First-principles data

zinc-blende ZnSe (F-43m)
functional: GGA-PBE
volume: 23.6 Å³ per atom
experiment: volume = 22.55 Å³/atom (diffraction)

WC-type HfS (P-6m2, No. 187)
functional: PET-OMAD-S (machine-learned potential)
volume: 16.6 Å³ per atom

zinc-blende AlAs (F-43m), -0.5% uniaxial strain along [001]
functional: r2SCAN meta-GGA
volume: 22.8 Å³ per atom
experiment: unstrained AlAs (F-43m): volume = 22.67 Å³/atom (diffraction)

rock-salt NaCl (Fm-3m, No. 225)
functional: GGA-PBEsol
volume: 22.0 Å³ per atom
experiment: volume = 22.43 Å³/atom (diffraction)

HfTaCN (P3m1)
functional: GGA-PBEsol
volume: 11.2 Å³ per atom

B2NP (P-4m2, No. 115), uniaxial strain ∥ [001]: +3%
functional: r2SCAN meta-GGA
volume: 8.9 Å³ per atom

InAl3Sb4 (P-43m)
functional: DFT-LDA
volume: 29.5 Å³ per atom

BePd2 (I4/mmm, No. 139)
functional: DFT-LDA
volume: 11.8 Å³ per atom

cubic GaSb, biaxially strained by +1% in the (110) plane
functional: PET-MAD-S 1.6 (machine-learned potential)
volume: 29.3 Å³ per atom

α-Ta2C (P-3m1)
functional: revPBE
volume: 14.1 Å³ per atom
experiment: volume = 13.77 Å³/atom (293 K, diffraction)

B2AlPSb2 (I-4m2, No. 119)
functional: GGA-PBEsol
volume: 18.6 Å³ per atom

rock-salt RbF
functional: PBE+D3
volume: 23.1 Å³ per atom
experiment: volume = 22.43 Å³/atom (diffraction)

K2Te (Fm-3m)
functional: r2SCAN meta-GGA
volume: 45.5 Å³ per atom
experiment: volume = 45.15 Å³/atom (diffraction)

rock-salt HfC (Fm-3m), at 16 GPa
functional: PBE+SOC
volume: 11.8 Å³ per atom

hcp Zn (P6_3/mmc, No. 194)
functional: r2SCAN meta-GGA
volume: 14.3 Å³ per atom
experiment: volume = 15.21 Å³/atom (diffraction)

LaNi2Si2 (I4/mmm, No. 139)
functional: GGA-PBE
volume: 16.5 Å³ per atom

Ca2NCl (R-3m, No. 166)
functional: GGA-PBEsol
volume: 18.5 Å³ per atom

perovskite KZnF3 (Pm-3m, No. 221)
functional: DFT-LDA
volume: 12.6 Å³ per atom
experiment: volume = 13.29 Å³/atom (diffraction)

LaCd (R-3m, No. 166)
functional: GGA-PBEsol
volume: 28.8 Å³ per atom
experiment: LaCd (Pm-3m): volume = 29.66 Å³/atom (diffraction)

rock-salt AgCl (Fm-3m, No. 225), at 6 GPa
functional: GGA-PBEsol
volume: 18.6 Å³ per atom
experiment: AgCl (Fm-3m) at ambient pressure: volume = 21.33 Å³/atom (diffraction)

Cu3Sn (P6_3/mmc, No. 194)
functional: DFT-LDA
volume: 13.4 Å³ per atom
experiment: Cu3Sn (Cmcm): volume = 14.29 Å³/atom (293 K, diffraction)

omeiite (OsAs2) (Pnnm, No. 58)
functional: GGA-PBEsol
volume: 16.9 Å³ per atom
experiment: volume = 16.66 Å³/atom (298 K, diffraction)

TiW2CN2 (P-6m2)
functional: GGA-PBEsol
volume: 9.9 Å³ per atom

Cs2AgBiBr6 (Fm-3m)
functional: GGA-PBEsol
volume: 35.0 Å³ per atom

zinc-blende InP (F-43m, No. 216), biaxially strained by -0.75% in the (111) plane
functional: GFN1-xTB (tight binding)
volume: 26.4 Å³ per atom
experiment: unstrained InP (F-43m): volume = 25.41 Å³/atom (diffraction)

TaIr2Al (P4/mmm, No. 123)
functional: GGA-PBEsol
volume: 14.5 Å³ per atom

epsilon-TiH2 (I4/mmm), at 3 GPa
functional: r2SCAN+rVV10
volume: 6.9 Å³ per atom
experiment: TiH2 (I4/mmm) at ambient pressure: volume = 7.25 Å³/atom (diffraction)

Cr (Im-3m, No. 229)
functional: DFT-LDA
volume: 10.9 Å³ per atom
experiment: volume = 11.99 Å³/atom (diffraction)

α-LiAlO2 (R-3m), -3% uniaxial strain along [0001]
functional: GGA-PBEsol
volume: 7.9 Å³ per atom
experiment: unstrained LiAlO2 (P41212): volume = 10.52 Å³/atom (diffraction)

HfTi (P4/mmm, No. 123)
functional: LAK
volume: 21.0 Å³ per atom

Ta2Si (I4/mcm, No. 140)
functional: GGA-PBEsol
volume: 15.8 Å³ per atom

SiGe (P-3m1), +2.4% uniaxial strain along [0001]
functional: r2SCAN meta-GGA
volume: 21.7 Å³ per atom